tetragonal ordered Hf0.25Ti0.75O2 [I4/mmm]
functional: GGA-PBE
atomic volume: 9.8 Å^3/atom

triclinic BaCr2Ni2O8 [P1]
functional: PBE+U
lattice constant a: 5.054 Å
b lattice parameter: 5.061 Å
cell length c: 8.137 Å

trigonal AlN3ScY [P3m1]
functional: LDA
remark: doubtful: the gap is so narrow that the bands may be inverted
mh* (harmonic average over directions): 0.421 m0

trigonal HfS2Se2Ta [P3m1], on the lattice of TaMoS2Se2
functional: LDA
calculated band gap Eg: 0.00 eV

rhombohedral CoPd [R-3m]
functional: GGA-PBE
mass per unit volume: 10.27 g/cm^3
average nearest-neighbor distance: 2.649 Å
lattice constant a: 2.679 Å
cell length c: 12.90 Å
average Pd-site bond length (12 nearest neighbors): 2.664 Å

ZnSiN2 [P3m1]
functional: AM05
electron effective mass: 0.23 m0

ZrTi2FeNi2 [P21/m], +2% biaxial strain in the (001) plane, other dimensions held
functional: LDA
near-Fermi-level density of states (DOS, window half-width ≈ 0.4 eV): 0.811 states/eV per atom

orthorhombic GePtRuSi [Pmn2_1]
functional: LAK
remark: doubtful: it includes the strain energy of another functional's geometry
formation energy: -0.52 eV/atom

trigonal Al2As6B3Ga [P3m1]
functional: r²SCAN
electron effective mass: 0.21 m0

monoclinic ordered Ga0.875Al0.125P0.375As0.625 [Cm], -0.8% biaxial strain in the (001) plane
functional: GGA-PBEsol
E_strain: 1.470 meV atom⁻¹
half-trace of the in-plane stress tensor (compression negative): -1.117 GPa

GeSi2N4 [Pm], -0.75% biaxial strain in the (100) plane
functional: r²SCAN
calculated direct band gap: 4.179 eV

CsMnCl3 [R-3m], +3% uniaxial strain along [1-100]
functional: r²SCAN
remark: not the ground state
highest spin moment of any atom: 4.522 μB

ReTe2, sheet
functional: GGA-PBE
remark: without LO-TO splitting
maximum zone-center phonon frequency (no LO-TO splitting): 220 cm-1

3C-SiC [F-43m]
functional: rSCAN
remark: doubtful: it includes the strain energy of another functional's geometry
relative total energy (Cm phase taken as zero): -815.9 meV atom⁻¹

hexagonal N2NbTi [P-6m2], +1% uniaxial strain along [0001]
functional: optB88-vdW
near-Fermi-level density of states (DOS, window half-width ≈ 0.2 eV): 0.466 states/eV per atom
Fermi velocity averaged over the Fermi surface: 3.487 10⁵ m/s
E_strain: 1.751 meV atom⁻¹
uniaxial stress (+ tensile, − compressive): 5.678 GPa

monoclinic Cu6Sn5 [C2/c], -3% biaxial strain in the (001) plane
functional: WC
near-Fermi-level density of states (DOS, window half-width ≈ 0.4 eV): 0.314 states/eV per atom

orthorhombic NbO6Pb2Ti [Pmm2]
functional: MACE-MPA-0 (machine-learned potential)
frequency of the lowest Γ-point optical mode (negative values denote imaginary frequencies): 34.28 cm-1

rhombohedral ordered Cs0.5K0.5Cl [R-3m]
functional: HSE06@PBE
calculated direct band gap: 6.343 eV

monoclinic ordered PbSnSe1.5Te1.5 [Cm]
functional: r2SCAN+rVV10
remark: doubtful: it includes the strain energy of another functional's geometry
formation energy: -0.30 eV/atom

orthorhombic BiBrO [Pnma]
functional: GGA-PBEsol
remark: without LO-TO splitting
maximum zone-center phonon frequency (no LO-TO splitting): 475 cm-1

monoclinic Cr3O8W [Pm]
functional: GGA-PBE
total magnetic moment per atom: 0.62 μB/atom

orthorhombic ordered Sn2.5Ge0.5C2 [Imm2]
functional: r²SCAN
calculated band gap Eg: 0.00 eV

rhombohedral ordered In0.2Al0.8N [R-3m], -1.5% biaxial strain in the (0001) plane
functional: mBJ
mh* (harmonic average over directions): 0.712 m0

rhombohedral FePt3 [R-3m]
functional: GGA-PBEsol
near-Fermi-level density of states (DOS, window half-width ≈ 0.2 eV): 0.975 states/eV per atom
Fermi velocity averaged over the Fermi surface: 4.468 10⁵ m/s
spin polarization near the Fermi level: 1.10 %
highest spin moment of any atom: 2.958 μB
observed: FePt3 (Pm-3m): ordered moment 3.3 μB (for Fe)

orthorhombic AlAs3B2N6 [Amm2]
functional: r²SCAN
remark: doubtful
near-Fermi-level density of states (DOS, window half-width ≈ 0.4 eV): 0.233 states/eV per atom

In2SeS [P-6m2]
functional: GW (G0W0 from PBEsol)
calculated band gap Eg: 1.04 eV

h-BN [P6_3/mmc]
functional: LDA
atomic volume: 8.8 Å^3/atom
observed: volume 9.04 Å³/atom (diffraction)

cubic Al3N4Y [Pm-3m]
functional: WC
calculated direct band gap: 1.386 eV

cubic ILi [Fm-3m]
functional: HSE06@PBE
calculated band gap Eg: 5.24 eV
observed: band gap 6.0 eV

trigonal Te2Zr [P-3m1], -1% biaxial strain in the (0001) plane
functional: PBE+D3(BJ)
lattice constant a: 3.825 Å
cell length c: 6.544 Å
mass per unit volume: 6.938 g/cm^3
average nearest-neighbor distance: 2.875 Å
shortest bond length from Te to its first coordination sphere: 2.875 Å
longest center-to-vertex distance in the Te coordination polyhedron: 2.875 Å
observed: unstrained Te2Zr (P-3m1): density 6.38 g/cm³; unstrained Te2Zr (octahedral coordination, P-3m1): a = 3.95, c = 6.63 Å

hexagonal ordered W0.5Mo0.5N [P6_3/mmc], -0.8% biaxial strain in the (0001) plane
functional: PET-MAD-S 1.6 (machine-learned potential)
E_strain: 2.323 meV atom⁻¹
half-trace of the in-plane stress tensor (compression negative): -4.773 GPa

orthorhombic MnNi2O8V2 [Cmce]
functional: PBE+U
lattice constant a: 6.146 Å
b lattice parameter: 11.53 Å
cell length c: 8.484 Å